formula, space group, case, functional, result, lab value
TiSe2, -, sheet, GGA-PBE, lattice constant a 3.537 Å; height between the outermost atoms 3.104 Å, -
Co (cobalt), -, "(0001)-oriented film, with a thickness of about 8 Å", GGA-PBEsol, lattice constant a 2.452 Å; mean distance to the nearest neighbour 2.384 Å; height between the outermost atoms 5.875 Å, -
Ti8Si7Ge, P2/m, -, GGA-PBE, lattice constant a 4.240 Å; lattice constant b 7.313 Å; lattice constant c 7.638 Å, -
PtPdSi₂, P2₁/m, "Ge_Si defect (site 1 of 2), x_Ge = 25%", r2SCAN meta-GGA, lattice constant a 5.638 Å; lattice constant b 3.584 Å; lattice constant c 6.057 Å; mean distance from the doped site to its 8 nearest neighbours 2.661 Å; change in volume per atom 2.297 %, -
TiSe, P63/mmc, -, GGA-PBEsol, lattice constant a 3.357 Å; lattice constant c 6.754 Å; density 6.391 g/cm³; mean distance to the nearest neighbour 2.571 Å; shortest distance between two atoms 2.571 Å, a = 3.575 Å (NiAs type)
In₃Al₂P₃As₂, Cm, "Si_P defect (site 1 of 3), x_Si = 16.7%", r2SCAN meta-GGA, lattice constant a 13.65 Å; lattice constant b 4.058 Å; lattice constant c 10.14 Å; mean distance from the doped site to its 4 nearest neighbours 2.562 Å; change in volume per atom 0.712 %, -
CeLaTa₂S₂, P4mm, -, GGA-PBE, lattice constant a 3.895 Å; lattice constant c 9.518 Å, -
Hf₂Nb₂Mo₂C₅, Cm, "W_Mo defect (site 2 of 2), x_W = 16.7%", GGA-PBEsol, lattice constant a 5.507 Å; lattice constant b 9.320 Å; lattice constant c 5.498 Å; mean distance from the doped site to its 5 nearest neighbours 2.161 Å; change in volume per atom -0.005 %, -
ordered Sc₀.₅Al₀.₅N, P4/mmm, -, GGA-PBEsol, lattice constant a 3.035 Å; lattice constant c 4.311 Å; density 4.179 g/cm³; mean distance to the nearest neighbour 2.146 Å; shortest distance between two atoms 2.146 Å, -
trigonal cesium antimony bromide, P3̄m1, "Sn_Sb defect, 1 out of 4", GGA-PBE, lattice constant a 8.135 Å; lattice constant c 9.920 Å; mean distance from the doped site to its 6 nearest neighbours 2.822 Å; change in volume per atom -0.744 %, -
Ga₄Al₂P₃As₃, P3m1, -, r2SCAN meta-GGA, lattice constant a 3.922 Å; lattice constant c 19.40 Å, -
WHf₃Se₈, Pmm2, "S_Se defect (site 2 of 4), 1 out of 16", r²SCAN+D3(BJ), lattice constant a 3.538 Å; lattice constant b 12.96 Å; lattice constant c 6.201 Å; mean distance from the doped site to its 3 nearest neighbours 2.537 Å; change in volume per atom -0.604 %, -
SnGeSiN₄, Pm, -, GGA-PBEsol, lattice constant a 8.109 Å; lattice constant b 3.117 Å; lattice constant c 8.139 Å, -
ZnTiO₃ (zinc metatitanate), Pna2₁, -, GGA-PBE, lattice constant a 5.347 Å; lattice constant b 5.088 Å; lattice constant c 7.673 Å, -
wurtzite zinc(II) oxide, P6₃mc, "Cu_Zn defect, 1 out of 18", GGA-PBEsol, lattice constant a 3.231 Å; lattice constant c 5.238 Å; mean distance from the doped site to its 4 nearest neighbours 1.981 Å; change in volume per atom -0.185 %, -
CdHg5Te6, P1, "Bi substituting for Te (site 6 of 6), 8.33% Bi", r2SCAN meta-GGA, lattice constant a 4.608 Å; lattice constant b 8.104 Å; lattice constant c 11.25 Å; mean distance from the doped site to its 4 nearest neighbours 2.945 Å; change in volume per atom -0.901 %, -
β-tin silicon, -, "Pb_Si defect, 1 out of 32", GGA-PBEsol, lattice constant a 4.792 Å; lattice constant c 2.732 Å; mean distance from the doped site to its 6 nearest neighbours 2.853 Å; change in volume per atom 3.905 %, -
ordered Ge₀.₅Si₂.₅N₄, Pm, "O_N defect (site 1 of 8), x_O = 12.5%", GGA-PBE, lattice constant a 7.702 Å; lattice constant b 2.954 Å; lattice constant c 8.107 Å; mean distance from the doped site to its 3 nearest neighbours 1.944 Å; change in volume per atom 2.104 %, -
ZrTi₂S₆, P3̄m1, "Br_S defect (site 2 of 3), x_Br = 16.7%", rev-vdW-DF2, lattice constant a 3.464 Å; lattice constant c 17.55 Å; mean distance from the doped site to its 3 nearest neighbours 2.757 Å; change in volume per atom 1.377 %, -
V6GaSi, Pm-3, -, GGA-PBEsol, lattice constant a 4.702 Å, -
TiPtS2Se2, P-3m1, "Ga substituting for Pt, 1 in 4", rev-vdW-DF2, lattice constant a 3.546 Å; lattice constant c 10.93 Å; mean distance from the doped site to its 6 nearest neighbours 2.457 Å; change in volume per atom -0.892 %, -
ordered Ga₀.₂Al₀.₈P, Cm, -, GGA-PBEsol, lattice constant a 6.694 Å; lattice constant b 3.865 Å; lattice constant c 15.93 Å, -
As2Se3, -, sheet, GGA-PBEsol, lattice constant a 4.138 Å; lattice constant b 12.02 Å; mean distance to the nearest neighbour 2.401 Å; height between the outermost atoms 2.942 Å; mean distance from Se to its 2 nearest neighbours 2.438 Å, -
AlBN₂, -, free-standing 2D crystal, GGA-PBEsol, lattice constant a 2.849 Å; mean distance to the nearest neighbour 1.535 Å; height between the outermost atoms 0.000 Å; mean distance from B to its 3 nearest neighbours 1.507 Å; mean distance from Al to its 3 nearest neighbours 1.760 Å, -
Cu₄InGa₃O₈, P2/m, -, r2SCAN meta-GGA, lattice constant a 5.306 Å; lattice constant b 3.044 Å; lattice constant c 11.47 Å, -
ZrPtS₄, P3m1, "Nb_Zr defect, 1 out of 4", PBE+D3(BJ), lattice constant a 3.548 Å; lattice constant c 10.95 Å; mean distance from the doped site to its 6 nearest neighbours 2.483 Å; change in volume per atom -2.318 %, -
zinc-blende silicon carbide, -, "Sb_Si defect, 1 out of 16", GGA-PBEsol, lattice constant a 4.402 Å; mean distance from the doped site to its 4 nearest neighbours 2.073 Å; change in volume per atom 2.433 %, -
B₂AsSb, R3m, "Ge_Sb defect, 1 out of 7", GGA-PBE, lattice constant a 3.544 Å; lattice constant c 17.50 Å; mean distance from the doped site to its 4 nearest neighbours 2.103 Å; change in volume per atom -2.156 %, -
BiTeCl (bismuth telluride chloride), P6₃mc, with -1% equibiaxial strain parallel to (0001) in the ordered crystal's frame, PBE+D3(BJ), lattice constant a 4.202 Å; lattice constant c 12.59 Å, "BiTeCl (hexagonal layered low-pressure phase, P63mc): a = 4.245, c = 12.399 Å (single crystal, single-crystal XRD)"
NaAsF₆ (sodium hexafluoroarsenate), R3̄, "K_Na defect, 1 out of 4", GGA-PBEsol, lattice constant a 5.429 Å; lattice constant c 14.55 Å; mean distance from the doped site to its 6 nearest neighbours 2.578 Å; change in volume per atom 3.998 %, -
Si3C, Imm2, -, r2SCAN meta-GGA, lattice constant a 3.398 Å; lattice constant b 11.55 Å; lattice constant c 6.061 Å, -
In2SeS, P63mc, -, PBE+D3(BJ), lattice constant a 3.955 Å; lattice constant c 16.49 Å; density 5.065 g/cm³; mean distance to the nearest neighbour 2.598 Å; mean spacing of the layers 8.246 Å, -